DFT results

RuScLa (P4/nmm) by DFT (r2SCAN) → formation enthalpy -0.39 eV atom⁻¹
Rh5Zr3 (Cmmm) by DFT (r2SCAN) → 400–700 nm absorption cross section per volume of a sphere in water in the small-particle limit 10 μm²/μm³, 700–1350 nm absorption cross section per volume of a sphere in water in the small-particle limit 4.3 μm²/μm³
Mg15Zn (P-6m2) by DFT (r2SCAN) → first-neighbor distance r(Mg–Zn) 3.06 Å, Mg–Mg nearest-neighbor distance 3.08 Å
C8H9NO4S (P-1) by r2SCAN+rVV10 → volume per atom 9.7 Å3/atom [experiment: volume = 10.38 Å³/atom (296 K, diffraction)]
PdRh (P3m1) by DFT (r2SCAN) → imaginary part of the dielectric constant due to interband transitions at 3 eV 13, imaginary part of the dielectric constant due to interband transitions at 5 eV 4.2
Co2MnW (P4/mmm) by DFT (r2SCAN) → ⟨V_Bader⟩(W) 15.4 Å^3, ⟨V_Bader⟩(Mn) 10.9 Å^3, ⟨V_Bader⟩(Co) 12.4 Å^3
Ti2BaO5 (C2/m) by DFT (r2SCAN) → bandgap (r2SCAN, SOC not included) 2.29 eV [experiment: Ti2BaO5 (C2): band gap = 3.4 eV (single crystal, optical absorption edge)]
ZnAg2Ba4 (I4/mmm) by DFT (r2SCAN) → mean Bader effective charge QB of Ba 1.00 e, mean Bader effective charge QB of Ag -1.35 e, mean Bader effective charge QB of Zn -1.31 e